Crystal & Space group & Theory & Result & experiment \\
\hline
BaAgTe2 & P4/nmm & r2SCAN+rVV10 & 4d-projected local density of states at the Fermi level per eV per silver atom 0.001; 5d-projected local density of states at the Fermi level per eV per barium atom 0.065; 5s-projected local density of states at the Fermi level per eV per tellurium atom 0.008; 5p-projected local density of states at the Fermi level per eV per tellurium atom 0.19 & - \\
Ba₂Sr₆RhIr intermetallic & Fm3̄m & DFT-r2SCAN & shortest Sr–Ir bond length 3.00 Å; shortest Sr–Rh bond length 3.03 Å; shortest Ba–Sr bond length 4.27 Å & - \\
barium magnesium gold antimonide Ba₂MgAu₃Sb₄ & P4̄m2 & r2SCAN+rVV10 & reflectivity for light of wavelength 450 nm 46 %; reflectivity for light of wavelength 550 nm 46 %; reflectivity for light of wavelength 633 nm 42 %; reflectivity for light of wavelength 650 nm 41 % & - \\
LaMg₆Zn₄ intermetallic & P6̄m2 & DFT-r2SCAN & ε″ (interband, 3 eV) 14; ε″ (interband, 5 eV) 2.6 & - \\
F₂NpO₂ & R3̄m & r2SCAN+rVV10 & principal component of the electric field gradient at the oxygen site 0.61 ×10²¹ V/m²; EFG asymmetry parameter η at the O site 0.12; O quadrupolar coupling constant CQ (absolute value) 0.378 MHz; highest ν_NQR(O) 0.113 MHz; principal component of the electric field gradient at the fluorine site -6.19 ×10²¹ V/m²; EFG asymmetry parameter η at the F site 0.02 & - \\
erbium cobalt boride ErCo₄B & P6/mmm & DFT-r2SCAN & resistivity × MFP, worst axis 16.9 ×10⁻¹⁶ Ω m²; transport spin polarisation 45 % & - \\
Ba₃Al₂ intermetallic & Cmmm & DFT-r2SCAN & magnetic moment 0.0 Bohr magnetons per atom & - \\
potassium silver tantalum selenide K₃Ag₃Ta₂Se₈ & C2/c & r2SCAN+rVV10 & mean atomic volume 30 Å3/atom & volume 29.98 Å³/atom (diffraction) \\
Mg2As2O5 & P-1 & r2SCAN shifted to the HSE06 gap & principal index of refraction at λ = 589 nm with vibration direction 26° from c 1.87; n(589 nm) at 44° from the b axis 1.91; refractive index at 589 nm for light polarized at 49° to a 1.92 & - \\
K4FeO4 & P-1 & r2SCAN+U & magnetic moment 0.0 Bohr magnetons per atom & - \\
BaMg₆Ga₂ intermetallic & P4/mmm & DFT-r2SCAN & E_form -0.2 eV atom⁻¹ & - \\
C₃H₄KN₃O₄ & C2/m & r2SCAN+rVV10 & C46 3.2 GPa & - \\